## Ni2AuZn in No. 123, external pressure of 7.5 GPa
DFT (LDA) results
average volume per atom: 11.8 Å3/atom

## UCoGa in No. 189
GAM results
remark: doubtful
average volume per atom: 17.5 Å3/atom

## Ag3Rh3Ir6Al4 in No. 8
PET-OMAD-S (machine-learned potential) results
average volume per atom: 14.3 Å3/atom

## Rb2MgPo2 in No. 72
DFT-PBEsol results
average volume per atom: 42.7 Å3/atom

## MgPd4Zn2Ga in Cmmm, at 16 GPa
DFT-r2SCAN results
average volume per atom: 13.2 Å3/atom

## δ-NbNi3, -2% uniaxial deformation along [100]
r²SCAN+rVV10 results
average volume per atom: 11.8 Å3/atom
experiment: unstrained NbNi3 (Pmmn): volume 12.44 Å³/atom (diffraction)

## sodium oxide in No. 227, under biaxial strain of -2% in the (111) plane
DFT-HSE06 results
average volume per atom: 40.0 Å3/atom
experiment: unstrained Na2O (Fm-3m): volume 14.25 Å³/atom (diffraction)

## Lu3Co2Zn in No. 123
DFT-HSE06 results
remark: doubtful
average volume per atom: 20.0 Å3/atom

## NbW3SSe7 in No. 156
r²SCAN+D3(BJ) results
average volume per atom: 20.5 Å3/atom

## BaLaCuS2Se in No. 63
DFT-r2SCAN results
average volume per atom: 26.7 Å3/atom

## TaNbNi4 in No. 164
DFT-PBEsol results
average volume per atom: 12.5 Å3/atom

## In2Al5P5Sb2 in No. 160, -1.5% uniaxial deformation along [11-20]
PET-OMat-S (machine-learned potential) results
average volume per atom: 24.7 Å3/atom

## ZnHfO3 in No. 148, external pressure of 6 GPa
DFT-PBEsol results
average volume per atom: 11.1 Å3/atom

## Bi8Te3 in No. 166, external pressure of 6 GPa
GFN1-xTB (tight binding) results
average volume per atom: 30.2 Å3/atom

## CoPd3 in No. 194
DFT-r2SCAN results
average volume per atom: 14.2 Å3/atom

## Ba2TiSnO6 in No. 123
DFT-r2SCAN results
average volume per atom: 13.4 Å3/atom

## ZrCo3 in No. 221
DFT-PBEsol results
average volume per atom: 12.5 Å3/atom

## BaSr2MgSb2O in No. 107
DFT-r2SCAN results
average volume per atom: 30.4 Å3/atom

## InSb in Cmcm
TM results
remark: doubtful: it relaxed to a cell whose proportions differ from the given one's by over 8%
average volume per atom: 26.3 Å3/atom
experiment: InSb (F-43m): volume 33.85 Å³/atom (diffraction)

## LaPtIn4Ga2 in No. 123
DFT-PBEsol results
average volume per atom: 22.3 Å3/atom

## C10H6F6N2O2 in P-1
HSE06+D3(BJ) results
average volume per atom: 10.4 Å3/atom
experiment: volume 10.64 Å³/atom (294 K, diffraction)

## GaAlS3 in No. 36, under biaxial strain of -1.5% in the (010) plane
rev-vdW-DF2 results
average volume per atom: 19.2 Å3/atom

## RbAlAsH in No. 186
DFT-r2SCAN results
average volume per atom: 23.3 Å3/atom

## XeBr2 in I4/mmm
DFT (LDA) results
average volume per atom: 39.0 Å3/atom

## CaAgAsS4 in No. 82, I-4 chemical order, 78% hetero-pairs
DFT-HSE06 results
average volume per atom: 27.1 Å3/atom

## TaSiC2 in No. 25
TPSS results
average volume per atom: 11.6 Å3/atom

## NaScAg2Cl6 in No. 146, external pressure of 1.5 GPa
SevenNet-l3i5 (machine-learned potential) results
average volume per atom: 23.8 Å3/atom

## BaMg2Si2O7 in No. 15
rigid-ion Morse (force field) results
average volume per atom: 13.3 Å3/atom
experiment: volume 13.19 Å³/atom (diffraction)

## indium arsenide in No. 205
DFT-r2SCAN results
average volume per atom: 26.1 Å3/atom
experiment: InAs (F-43m): volume 27.79 Å³/atom (diffraction)

## CsFeO2 in No. 227
DFT-PBEsol results
remark: not the ground state; doubtful
average volume per atom: 17.9 Å3/atom

## C6H5NS3 in No. 11, external pressure of 1 GPa
r²SCAN+D3(BJ) results
average volume per atom: 12.0 Å3/atom

## CdCoAl4O8 in No. 216
r²SCAN+rVV10 results
average volume per atom: 9.9 Å3/atom